| Formula | Space group | System | experiment | Theory | Remark | Result |
|---|---|---|---|---|---|---|
| trigonal BiSnAu | P3m1 | Sb substituting for Sn (Sb_Sn), 1 in 9 | - | r²SCAN | - | lattice constant a 4.261 Å; lattice constant c 5.160 Å; mean distance from the doped site to its 3 nearest neighbours 2.738 Å; change in volume per atom -0.216 % |
| ScHfIrPd | F-43m | - | - | r²SCAN | - | lattice constant a 6.537 Å |
| orthorhombic Al4NiCe | Cmcm | - | a = 4.142, b = 15.855, c = 6.642 Å (diffraction, on the paper's own axes) | r²SCAN | - | lattice constant a 4.088 Å; lattice constant b 15.52 Å; lattice constant c 6.589 Å; density 4.873 g/cm³; mean distance to the nearest neighbour 2.541 Å; mean distance from Al to its nearest neighbour 2.488 Å |
| rhombohedral BaZrO3 (BZO) | R-3c | - | - | r²SCAN | - | lattice constant a 5.947 Å; lattice constant c 14.56 Å |
| tetragonal GaCuBe2Se4 | I-42m | Mg substituting for Cu (Mg_Cu), 1 in 4 | - | r²SCAN | - | lattice constant a 5.404 Å; lattice constant c 10.95 Å; mean distance from the doped site to its 4 nearest neighbours 2.517 Å; change in volume per atom 2.682 % |
| Ti2Sn2S5Se3 | Cm | - | - | r²SCAN | - | lattice constant a 12.63 Å; lattice constant b 7.464 Å; lattice constant c 7.125 Å |
| Pb2SnS2Se | P1 | - | - | r²SCAN | - | lattice constant a 6.036 Å; lattice constant b 7.371 Å; lattice constant c 8.546 Å |
| orthorhombic W4Ge3Si5 | Amm2 | Al substituting for Si (Al_Si) (next to 3 Ge, 2 Si and 5 W), 5% Al | - | r²SCAN | - | lattice constant a 9.215 Å; lattice constant b 4.606 Å; lattice constant c 7.962 Å; mean distance from the doped site to its 10 nearest neighbours 2.664 Å; change in volume per atom 0.281 % |
| orthorhombic In2Au3Pd6Sb | Immm | - | - | r²SCAN | - | lattice constant a 4.353 Å; lattice constant b 7.190 Å; lattice constant c 12.98 Å; density 12.93 g/cm³; mean distance to the nearest neighbour 2.748 Å; shortest distance between two atoms 2.693 Å |
| tetragonal Sn2Cu2Pr | P4/nmm | - | a = 4.435, c = 10.469 Å (CaBe2Ge2 type) | PBEsol | - | lattice constant a 4.389 Å; lattice constant c 10.58 Å; density 8.236 g/cm³; mean distance to the nearest neighbour 2.705 Å; shortest distance between two atoms 2.498 Å |
| tetragonal AlZr4 | I4/m | - | - | r²SCAN | - | lattice constant a 7.082 Å; lattice constant c 4.322 Å; density 6.004 g/cm³; mean distance to the nearest neighbour 3.028 Å; shortest distance between two atoms 3.011 Å |
| hexagonal KRbCs4Sb2 | P-6m2 | - | - | r²SCAN | - | lattice constant a 6.351 Å; lattice constant c 11.99 Å |
| MnBiSe2I | C2/m | Sb substituting for Bi, 1 in 6 | - | r²SCAN | not the ground state | lattice constant a 13.50 Å; lattice constant b 4.105 Å; lattice constant c 10.23 Å; mean distance from the doped site to its 5 nearest neighbours 2.920 Å; change in volume per atom -0.084 % |
| trigonal Pt2Si (diplatinum silicide) | P31m | Cr substituting for Si (Cr_Si) (site 1 of 2), 1 in 9 | - | PBEsol | - | lattice constant a 6.591 Å; lattice constant c 3.460 Å; mean distance from the doped site to its 9 nearest neighbours 2.566 Å; change in volume per atom 0.647 % |
| LaNiFeAl2 | P4/nmm | - | - | PBEsol | - | lattice constant a 4.213 Å; lattice constant c 9.667 Å; density 5.950 g/cm³; mean distance to the nearest neighbour 2.549 Å; mean distance from Fe to its 4 nearest neighbours 2.393 Å |
| orthorhombic Ag3Yb5 | Fmmm | - | - | PBEsol | - | lattice constant a 10.85 Å; lattice constant b 10.87 Å; lattice constant c 14.18 Å |
| Y3Sc2In2N7 | R3m | - | - | r²SCAN | - | lattice constant a 3.356 Å; lattice constant c 56.45 Å |
| AgO | C2/c | - | AgO (P21/c): density 7.4 g/cm³ (pycnometer) | r²SCAN | - | lattice constant a 13.46 Å; lattice constant b 3.441 Å; lattice constant c 5.616 Å; density 6.935 g/cm³; mean distance to the nearest neighbour 2.028 Å; mean distance from Ag to its 2 nearest neighbours 2.033 Å |
| MgZn2S3 | P31m | Br substituting for S (next to 4 Zn), 1 in 18 | - | r²SCAN | - | lattice constant a 6.779 Å; lattice constant c 6.345 Å; mean distance from the doped site to its 4 nearest neighbours 2.675 Å; change in volume per atom 2.385 % |
| tetragonal YCaSe2 | P4/mmm | - | - | r²SCAN | - | lattice constant a 4.114 Å; lattice constant c 5.827 Å |
| CaIn2SnO6 | R3 | - | - | r²SCAN | - | lattice constant a 5.543 Å; lattice constant c 14.77 Å |
| monoclinic HgCa2Br6 | C2/m | - | - | r2SCAN+D3(BJ) | - | lattice constant a 14.47 Å; lattice constant b 4.167 Å; lattice constant c 9.586 Å; density 4.465 g/cm³; mean distance to the nearest neighbour 2.861 Å; β of the conventional cell 102.0 ° |
| orthorhombic tungsten diphosphide | - | Cu substituting for W (Cu_W), 1 in 12 | - | r²SCAN | - | lattice constant a 3.166 Å; lattice constant b 11.25 Å; lattice constant c 5.001 Å; mean distance from the doped site to its 7 nearest neighbours 2.538 Å; change in volume per atom 0.351 % |
| tetragonal InZn2Sc3 | P4/mmm | - | - | r²SCAN | - | lattice constant a 3.338 Å; lattice constant c 10.62 Å |
| tetragonal BiAg5Mg4 | P4/mmm | Sn substituting for Bi (Sn_Bi), 1 in 4 | - | r²SCAN | - | lattice constant a 3.376 Å; lattice constant c 16.83 Å; mean distance from the doped site to its 14 nearest neighbours 3.262 Å; change in volume per atom -0.689 % |
| wolframite-type magnesium molybdate | P2/c | Au substituting for Mg (Au_Mg), 1 in 4 | - | r²SCAN | - | lattice constant a 4.734 Å; lattice constant b 5.805 Å; lattice constant c 4.920 Å; mean distance from the doped site to its 6 nearest neighbours 2.216 Å; change in volume per atom 3.758 % |
| tetragonal CdAg2SiSe4 | I-42m | - | - | r²SCAN | - | lattice constant a 5.840 Å; lattice constant c 12.07 Å |
| tetragonal AgTiZr | I4mm | - | - | r²SCAN | - | lattice constant a 3.127 Å; lattice constant c 11.75 Å; density 7.140 g/cm³; mean distance to the nearest neighbour 2.867 Å; shortest distance between two atoms 2.822 Å |
| rhombohedral AlRh3Ca2 | R-3m | - | - | r²SCAN | - | lattice constant a 5.552 Å; lattice constant c 11.96 Å |
| AlVO4 | F-43m | Ge substituting for V, 1 in 4 | - | r²SCAN | - | lattice constant a 7.954 Å; mean distance from the doped site to its 4 nearest neighbours 1.719 Å; change in volume per atom 0.133 % |
| orthorhombic Si5Ge2Sn3 | Imm2 | As substituting for Ge (As_Ge) (next to 4 Sn), 1 in 6 | - | r²SCAN | - | lattice constant a 4.126 Å; lattice constant b 4.119 Å; lattice constant c 29.17 Å; mean distance from the doped site to its 4 nearest neighbours 2.664 Å; change in volume per atom 0.170 % |
| orthorhombic AlCr5V6 | Immm | Fe substituting for vanadium (Fe_V) (next to 2 Al, 6 Cr and 6 V), 8.33% Fe | - | r²SCAN | - | lattice constant a 4.078 Å; lattice constant b 5.843 Å; lattice constant c 12.39 Å; mean distance from the doped site to its 14 nearest neighbours 2.669 Å; change in volume per atom -1.214 % |